formula  symmetry  method  average volume per atom [A^3/atom]  experiment
pyrochlore Lu2Ge2O7  Fd-3m  DFT (LDA)  10.4  Lu2Ge2O7 (P41212): volume 12.57 Å³/atom (diffraction)